Simulation summary

PBE gives InAlO3 (R3c) (+1% biaxial strain in the (0001) plane) a calculated smallest direct gap of 2.179 eV.
PBE0@PBE gives AlBN2 (P3m1) (at 4 GPa) a calculated smallest direct gap of 7.344 eV.
HSE06 predicts that lanthanum lutetium scandium oxide (La$_4$LuSc$_3$O$_{12}$) (P$\bar{1}$) (uniaxially strained by +2% along [001]) has a calculated smallest direct gap of 5.883 eV.
When TiO2 (anatase, I41/amd) is measured, the smallest direct gap is 3.5 eV. HSEsol predicts that TiO$_2$-II (Pbcn) has a calculated smallest direct gap of 4.213 eV.
PBEsol predicts that indium scandium aluminum oxide (InScAl$_2$O$_6$) (Cm) has a calculated smallest direct gap of 2.788 eV.
In experiments on SiO2 (P42/mnm), the optical gap is 8.75 eV (single crystal, 290 K, optical absorption threshold). PBEsol predicts that moganite (SiO$_2$) has a calculated smallest direct gap of 5.875 eV.
HSE06+D3(BJ) gives tin zinc oxide (SnZnO$_2$) (Pm) (P = 4 GPa) (remark: doubtful: the step to a band edge, which was taken from another method's bands, may not hold here) a calculated smallest direct gap of 0.856 eV.
HSE06@PBE predicts that a nanosheet of In$_3$GaSe$_3$S has a calculated smallest direct gap of 2.743 eV.
As measured, MgZn2O3 (alloy, P63mc) has a band gap of 3.99 eV (film, optical transmission). HSE06@PBE predicts that magnesium zinc oxide (MgZn$_2$O$_3$) (P3m1) (17% unlike-species pairs, P3m1 ordering) has a calculated smallest direct gap of 2.872 eV.
HSE06 predicts that a sheet of HfZrSn2Se8 (+2.4% uniaxial strain along a shortest lattice vector, other dimensions held) has a calculated smallest direct gap of 0.334 eV.
PBEsol predicts that BeBr2 (P3121) has a calculated smallest direct gap of 5.066 eV.
Experiment gives unstrained Cs4PbCl6 (R-3c) an optical gap of 4.17 eV (polycrystal, optical absorption). PBE predicts that cesium lead chloride (Cs$_4$PbCl$_6$) (R$\bar{3}$c) (-2.4% equibiaxial strain in (11$\bar{2}$0)) has a calculated smallest direct gap of 4.148 eV.